DFT results

Q: What does HISS give for SrMg2Hg2 (I4/mmm) (+2.4% biaxial strain in the (100) plane)?
A: The calculated energy band gap is 0.00 eV.

Task: estimate the vdW-DF2 result for TiMoCo<sub>3</sub>Al<sub>3</sub> (P-4m2).
Answer: density of electronic states g(E) within roughly 0.2 eV on either side of the Fermi level 0.693 states/eV per atom

Task: estimate the optB88-vdW result for Ti<sub>2</sub>Fe (I4/mmm).
Answer: density of electronic states g(E) within roughly 0.2 eV on either side of the Fermi level 1.160 states/eV per atom and mean Fermi velocity ⟨v<sub>F</sub>⟩ 2.519 10⁵ m/s

Task: estimate the HSE06 result for WIr<sub>2</sub>Co (I4/mmm).
Answer: ΔH<sub>f</sub> -0.35 eV atom⁻¹

Q: What does PBEsol give for Y<sub>2</sub>ReRu<sub>2</sub> (Immm)?
A: The bulk elastic modulus is 152 GPa.

Task: estimate the PBEsol result for TlAsP<sub>2</sub>S<sub>6</sub> (P2<sub>1</sub>).
Answer: V/N 23.4 A^3/atom

Experiment gives PbO2 (P42/mnm) at ambient pressure a volume of 13.88 Å³/atom (diffraction).
Task: estimate the r2SCAN result for fluorite-type PbO<sub>2</sub> (at 4.5 GPa).
Answer: V/N 12.3 A^3/atom

Task: estimate the TASK result for As4Te3S3 (Cm) (+2.4% biaxial strain in the (001) plane, other dimensions held).
Answer: calculated direct gap E<sub>g</sub>,dir 1.163 eV

Q: What does PBEsol+DMFT give for Sn2CoNi9 (P4/mmm)?
A: The maximum long-time d-shell magnetic moment in the paramagnetic phase is 1.508 Bohr magnetons and the largest instantaneous d-shell moment m<sub>inst</sub> is 1.834 Bohr magnetons.

Task: estimate the HSE06+D3(BJ) result for TiPt<sub>2</sub>S<sub>5</sub>Se (P3m1) (+1% biaxial strain in the (0001) plane).
Answer: calculated direct gap E<sub>g</sub>,dir 0.896 eV

Task: estimate the vdW-DF-C09 result for TiZr2S5Se (Cm) (-2.25% biaxial strain in the (001) plane, other dimensions held).
Answer: calculated direct gap E<sub>g</sub>,dir 0.447 eV

Task: estimate the r2SCAN result for PtAl<sub>4</sub>Si (P4/mmm).
Answer: density of electronic states g(E) within roughly 0.2 eV on either side of the Fermi level 0.240 states/eV per atom

Task: estimate the r2SCAN result for Cs<sub>2</sub>RbLaF<sub>6</sub> (Fm-3m).
Answer: ΔH<sub>f</sub> -3.50 eV atom⁻¹

Q: What does PET-OMat-S (machine-learned potential) give for NiAgCu<sub>6</sub> (Pmm2)?
A: The θ<sub>D</sub> from the mean sound velocity is 315.0 K.

Task: estimate the DD-PBE0 result for Na<sub>2</sub>MnSnSe<sub>4</sub> (I-4).
Answer: reflectivity at 589 nm 25.97 %, n(589 nm) 3.060, optical constant k at λ = 589 nm 0.223, n(193 nm) 2.150 and optical constant k at λ = 193 nm 1.643

Q: What does HSE06 give for In2Ga2PAs3 (Cmm2)?
A: The calculated energy band gap is 0.91 eV.

Q: What does HSE06 give for ordered CdHf<sub>0.5</sub>Ti<sub>0.5</sub>O<sub>3</sub> (R3) (-1.5% uniaxial strain along [0001])?
A: The V/N is 12.4 A^3/atom.

Task: estimate the PBEsol result for Cs2WI6 (Fm-3m).
Answer: density of electronic states g(E) within roughly 0.2 eV on either side of the Fermi level 1.076 states/eV per atom, Hill-averaged shear modulus G<sub>H</sub> 6.59 GPa, E<sub>Hill</sub> 16.85 GPa, C11 18.48 GPa, C12 9.84 GPa and C44 8.75 GPa

Q: What does PET-OMat-S (machine-learned potential) give for Mn<sub>3</sub>Co<sub>4</sub>Ni<sub>5</sub> (Pmm2)?
A: The ΔH<sub>f</sub> is -0.03 eV atom⁻¹.

Task: estimate the r2SCAN result for Hf<sub>5</sub>Mn<sub>4</sub>Cu (P4/mmm) (remark: doubtful).
Answer: bulk elastic modulus 67 GPa

Q: What does PBEsol+DMFT give for Rb<sub>2</sub>NiCl<sub>5</sub> (I4mm)?
A: The maximum long-time d-shell magnetic moment in the paramagnetic phase is 1.030 Bohr magnetons and the largest instantaneous d-shell moment m<sub>inst</sub> is 1.388 Bohr magnetons.

Q: What does vdW-DF-C09 give for BiVO<sub>3</sub> (R3c) (on the lattice of BiNiO3)?
A: The density of electronic states g(E) within roughly 0.2 eV on either side of the Fermi level is 0.603 states/eV per atom, the spin polarisation in the vicinity of the Fermi level is 98.01 % and the maximum local spin moment is 1.724 Bohr magnetons.

Task: estimate the r2SCAN result for ScIn<sub>2</sub>Se<sub>4</sub> (Imma).
Answer: volumetric mass density 5.186 g/cm^3, mean nearest-neighbour distance 2.696 angstrom, a 8.058 angstrom, b 8.090 angstrom, cell parameter along the c axis 11.60 angstrom and ⟨d⟩ from the Se site to its 4 NNs 2.743 angstrom

Task: estimate the LDA result for TiCl2 (Fmm2) (+1% biaxial strain in the (010) plane, other dimensions held).
Answer: reciprocal of the direction-averaged inverse hole effective mass 1.216 m_0, elastic strain energy 1.743 meV/atom and mean in-plane normal stress in the tension-positive convention 1.878 GPa

Q: What does rSCAN give for CrMn<sub>2</sub>Pt (Fm-3m) (on the lattice of CrMn2Co) (remark: doubtful)?
A: The calculated energy band gap is 0.00 eV.

Q: What does PBEsol give for Sr<sub>5</sub>Ca (P4/mmm)?
A: The density of electronic states g(E) within roughly 0.2 eV on either side of the Fermi level is 1.201 states/eV per atom, the Hill-averaged shear modulus G<sub>H</sub> is 6.51 GPa, the E<sub>Hill</sub> is 16.72 GPa, the C11 is 14.64 GPa, the C12 is 11.70 GPa and the C13 is 11.95 GPa.

Q: What does r²SCAN+rVV10 give for Nb<sub>2</sub>Mo<sub>2</sub>CN<sub>2</sub> (Imm2) (remark: doubtful: it includes the strain energy of another functional's geometry)?
A: The ΔH<sub>f</sub> is -0.65 eV atom⁻¹.

Q: What does CHGNet 0.3.0 (machine-learned potential) give for MgCd3Se4 (C2/m) (+3% uniaxial strain along [100])?
A: The V/N is 23.6 A^3/atom.

Q: What does PET-OMAD-S (machine-learned potential) give for ordered Sn<sub>0.8</sub>Ge<sub>0.2</sub>Te (I4/mmm)?
A: The ΔH<sub>f</sub> is -0.24 eV atom⁻¹.

Task: estimate the r²SCAN+D3(BJ) result for Al<sub>3</sub>BN<sub>2</sub>Sb<sub>2</sub> (Pm) (on the lattice of Ga3BN2Sb2).
Answer: density of electronic states g(E) within roughly 0.2 eV on either side of the Fermi level 0.229 states/eV per atom

Task: estimate the PBEsol result for Ag<sub>7</sub>Al (I4/mmm).
Answer: ΔH<sub>f</sub> -0.05 eV atom⁻¹

Q: What does r²SCAN+D3(BJ) give for ordered C<sub>2</sub>Se<sub>0.5</sub>S<sub>2.5</sub> (Pc) (at 2 GPa)?
A: The conduction-band effective mass is 0.80 m_0.